Simulation summary

Within r²SCAN, carbon at the nitrogen position (CN) (site 2 of 3) in trigonal ScIn5N6 in P31m (1/18 substitution) is found to have a cell length a of 6.154 Å, a c-axis length of 5.703 Å, an average distance from the dopant site to its 4 nearest neighbors of 2.204 Å and a change in average atomic volume of 0.617 %.
Within r²SCAN, bismuth at the selenium position (BiSe) in a sheet of Sn2S3Se (1/6 substitution) is found to have a total magnetization of the cell of 1 Bohr magnetons and a highest spin magnetic moment among all atomic sites of 0.304 Bohr magnetons.
a monoclinic PdNi4(100) slab in C2/m (7.2 Å slab) was studied in r²SCAN, where its calculated E_gap equals 0.0 eV.
monoclinic CdHg4S5 in Cm was studied in GGA-PBEsol, where its V/N equals 25 Å3/atom.
Within r2SCAN+rVV10, Te substituting for S in HfSn3S2Se6 in P2/m (1 in 4) is found to have a ΔE_sub of 0.8 eV.
Within r²SCAN, carbon at the nitrogen position (CN) (site 5 of 7) in rhombohedral InGa2Al4N7 in R3m (1/21 substitution) (remark: doubtful: the moment doesn't fit the electron count, so bands are partly filled on this k-mesh) is found to have a total magnetization of the cell of 0.750 Bohr magnetons and a highest spin magnetic moment among all atomic sites of 0.291 Bohr magnetons.
Within r²SCAN, tungsten at the titanium position (WTi) in rhombohedral Ti2CGe in R-3m (1/14 substitution) is found to have a cell length a of 3.087 Å, a c-axis length of 19.49 Å, an average distance from the dopant site to its 3 nearest neighbors of 2.092 Å and a change in average atomic volume of -0.157 %.
a L12 USn3(111) slab (5.2 Å slab) was studied in LDA (remark: not the ground state; doubtful: it includes the strain energy of another functional's geometry), where its γ_surf equals 1.1 J m⁻².
A 2D form of rhombohedral HfSn2S3Se3 in R3 (2 ML) was studied in HSE06+D3, where its calculated minimum direct energy gap equals 1.594 eV.
The neutral oxygen vacancy (VO) (site 1 of 2) in rhombohedral LiFeTi2O6 in R3 (simulation box of 40 atoms) was studied in r²SCAN (remark: not the ground state), where its total magnetization of the cell equals 18 Bohr magnetons and its highest spin magnetic moment among all atomic sites equals 3.979 Bohr magnetons.
rhombohedral Sc8C4N in R-3m was studied in LDA (remark: doubtful: the average over energy may be far from the value at the Fermi level itself, and can even change the other way), where its DOS within ~0.4 eV of E_F equals 0.626 states/eV per atom.
The (100) surface of HfZr2N in Cmc21 (8.0 Å film) was studied in r²SCAN, where its work function φ equals 3.1 eV.
a trigonal InGaP2(11-20) slab in P3m1 (8.0 Å slab) was studied in HSE06@PBE, where its E_vac − E_VBM equals 5.8 eV.
The (110) surface of MgRuCoGe in F-43m (18.8 Å film) was studied in r2SCAN+rVV10, where its work function φ equals 4.3 eV.
Within PBEsol0, silver at the silicon position (AgSi) (site 1 of 2) in 4H-SiC in P6_3mc (doped with 2.78% silver) (remark: doubtful: the moment doesn't fit the electron count, so bands are partly filled on this k-mesh) is found to have a calculated largest gap near E_F of 1.359 eV, a calculated energy gap between occupied and unoccupied states of 0.000 eV, a total magnetization of the cell of 1.5 Bohr magnetons and a highest spin magnetic moment among all atomic sites of 0.248 Bohr magnetons. In the lab, undoped SiC (4H polytype, P63mc) shows a band gap of 3.26 eV.
Within r²SCAN, P substituting for Sb (site 1 of 7) in In7GaAsSb7 in Cm (1 in 21) is found to have a calculated energy gap between occupied and unoccupied states of 0.000 eV.
Within r²SCAN, monoclinic Ga2SeTe2 in Cm is found to have a cell length a of 13.65 Å, a b-axis lattice constant of 4.057 Å and a c-axis length of 5.929 Å.
A (001) thin film of ScPdIn2 (~11 Å thick, indexed on the ordered crystal's axes) was studied in BEEF-vdW, where its work function φ equals 4.2 eV.
Bismuth at the selenium position (BiSe) (site 4 of 6) in triclinic TeSe3O in P1 (1/18 substitution) was studied in AM05 (remark: doubtful: it includes the strain energy of another functional's geometry), where its ΔE_sub equals 0.7 eV.
Within HSE06, platinum at the iridium position (PtIr) in cubic Y2IrRh in Fm-3m (1/8 substitution) is found to have a ΔE_sub of -0.8 eV.
tetragonal Li2RaSiS4 in I-42m was studied in r²SCAN, where its formation energy equals -1.6 eV atom⁻¹.
a tetragonal Ge3Si(110) slab in I-42d (15.9 Å slab, dangling bonds saturated with H) was studied in LDA (remark: doubtful: it includes the strain energy of another functional's geometry), where its γ (relative to bulk and molecular H2) equals 0.152 J m⁻².
Within vdW-DF-cx, a tetragonal CaHf2Ir2(100) slab in I4/mmm (8.8 Å slab) is found to have a DOS within ~0.2 eV of E_F of 0.794 states/eV per atom.
Sr2Pd2Ga in Immm was studied in MACE-MPA-0 (machine-learned potential), where its V/N equals 25 Å3/atom.